Simulation summary

Crystal, Space group, Functional, Volume per atom [Å³/atom], experiment
WNa4O5, "C2/c, monoclinic", DFT (r2SCAN), 14.1, -
β-SnF2, "P2_12_12_1, orthorhombic", DFT (r2SCAN), 18.3, volume 18.11 Å³/atom (diffraction)
NaGe2N3, "Cc, monoclinic", DFT (r2SCAN), 12.0, -
Rh5ZrRbAs2, "P4/mmm, tetragonal", DFT (PBE), 19.7, -
Pd2Sr3As2, "C2/m, monoclinic", DFT (r2SCAN), 30.6, -
NiPtSb2, P-3m1, DFT (r2SCAN), 19.0, -
ZnCs2O2, "P2_1/c, monoclinic", DFT (r2SCAN), 24.4, -
CoZrP, "Pnma, orthorhombic", DFT (r2SCAN), 13.8, -
BiCu3S3, P212121, r2SCAN+rVV10, 18.6, volume 19.26 Å³/atom (diffraction)
gamma-GaSe, R3m, r2SCAN+D4, 24.6, GaSe (P63/mmc): volume 24.24 Å³/atom (diffraction)
Pt8NbTi, "R-3m, rhombohedral", DFT (r2SCAN), 15.4, -
Al2Ga3Ni5, "R-3m, rhombohedral", DFT (r2SCAN), 11.8, -
MnCl2, "Pmmn, orthorhombic", r2SCAN+rVV10, 22.6, -
SnTi7Pb2O20, "P2/c, monoclinic", r2SCAN+rVV10, 10.9, -
Au2CoO2, "P-3m1, trigonal", DFT (r2SCAN), 12.3, -
TiSc, "P4/mmm, tetragonal", DFT (r2SCAN), 21.4, -